First-principles data

VS (vanadium monosulfide) [P-6m2], on the lattice of TiS by optB88-vdW => density of electronic states g(E) within roughly 0.2 eV on either side of the Fermi level 0.956 states/eV per atom, mean carrier speed at the Fermi energy 2.843 10⁵ m/s
wolframite-type nickel tungstate, +1% biaxial strain in the (001) plane by TASK (remark: not the ground state) => largest single-site spin moment (m_max) 1.718 μ_B [measured: unstrained NiWO4 (P2/c): ordered moment = 2.25 μB (single crystal, for Ni, single-crystal neutron diffraction)]
AsSe4SF [P1] by HSE06+D3(BJ) => heat of formation -0.34 eV/atom
NiCuTe [F-43m] by DFT-PBEsol => density of electronic states g(E) within roughly 0.2 eV on either side of the Fermi level 0.503 states/eV per atom, mean carrier speed at the Fermi energy 6.115 10⁵ m/s
Li6AsSb [P-6m2] by PET-OMAD-S (machine-learned potential) => second-order elastic constant C44 16.25 GPa, Poisson's ratio (Voigt–Reuss–Hill average) 0.178, vL (polycrystal) 4.786 km s⁻¹, isotropic aggregate VS 2.997 km s⁻¹, θD from elastic constants 378.3 K
VFeP [P6_3/mmc] by DFT (LDA) => atomic volume 10.8 Å3/atom
Rb2LuAgCl6 [Fm-3m] by SCAN0 => calculated minimum direct band gap 6.720 eV
Co3Ir [P-6m2] by r²SCAN+rVV10 => atomic volume 11.8 Å3/atom